Computed values

In the lab, BaCu (P63/mmc) shows a work function of 2.5 eV. At the r2SCAN+SOC level, the BaCu(11-20) surface (R-3m) (4.4 Å thick) shows a work function φ of 2.5 eV. According to DFT (PBEsol), the (110) surface of Ti4TaFe5 (P4/mmm) (4.2 Å film) has a work function φ of 4.2 eV. According to MS-PBEl, the Zr₄Ag(101) surface (I4/mmm) (9.4 Å thick) has a work function φ of 3.3 eV. At the TM level, the Rh₈Pt(110) surface (I4/mmm) (11.4 Å thick) shows a work function φ of 5.2 eV.